| Formula | Symmetry | Case | Method | Volume [Å³/atom] | experimental value |
|---|---|---|---|---|---|
| Mn₂Fe₄SnSi | No. 123 | 1 + 1 superlattice | WC | 12 | - |
| TaV₅ | No. 164 | - | SOGGA | 14 | - |
| NiSnSb₂ | No. 156 | - | DFT-PBEsol | 27 | - |
| Pt2Mo-type MoNi₂ | - | - | HSE12s | 12 | - |
| KAgBr2 | P4/mmm | 1 + 1 superlattice | WC | 28 | - |
| HfRh | No. 221 | - | DFT (LDA) | 16 | volume 16.80 Å³/atom (diffraction) |
| TaNbPt₂Se₆Te₂ | No. 156 | 1 + 1 superlattice | r2SCAN+D3(BJ) | 23 | - |
| PbFCl-type BaFI | - | - | DFT (LDA) | 27 | volume 28.74 Å³/atom (diffraction) |
| Hf2As | I4/mmm | - | DFT-PBEsol | 19 | - |
| Sc₂IrCo | No. 225 | - | DFT-HSE06 | 16 | - |
| CsKTlGaPb₂ | No. 6 | 2 + 2 superlattice | DFT-PBEsol | 36 | - |
| Sc₂Ag₂Cu₂InGa | No. 115 | 1 + 1 superlattice | DFT (LDA) | 16 | - |
| ZrNbVMn | No. 123 | 1 + 1 superlattice | MACE-MPA-0 (machine-learned potential) | 16 | - |
| sphalerite zinc(II) selenide | - | - | PET-OMat-S (machine-learned potential) | 24 | volume 22.76 Å³/atom (diffraction) |
| TiTaCN | No. 12 | - | DFT-PBEsol | 10 | - |
| Zr₄Co₄NiPd | No. 47 | 1 + 1 superlattice | DFT-PBEsol | 15 | - |
| ScIr₃B₂ | No. 191 | - | DFT-r2SCAN | 13 | - |
| Hf2ZrGeN4O2 | P4mm | 2 + 2 superlattice | DFT-PBEsol | 16 | - |
| WNiRh | C2/m | 2 + 2 superlattice | SevenNet-0 (machine-learned potential) | 14 | - |
| Nb₂Co₂Ga | No. 127 | - | DFT-r2SCAN | 14 | - |
| Au₂In₃ | No. 164 | - | DFT-r2SCAN | 23 | - |
| cubic TiS2 | Fd-3m | - | PET-OMat-S (machine-learned potential) | 20 | TiS2 (C2/m): volume 39.12 Å³/atom (diffraction) |
| IrPtSi2 | P21/c | 2 + 2 superlattice | DFT-PBEsol | 14 | - |
| alpha-molybdenum diboride | No. 191 | - | DFT-r2SCAN | 9 | volume 8.36 Å³/atom (diffraction) |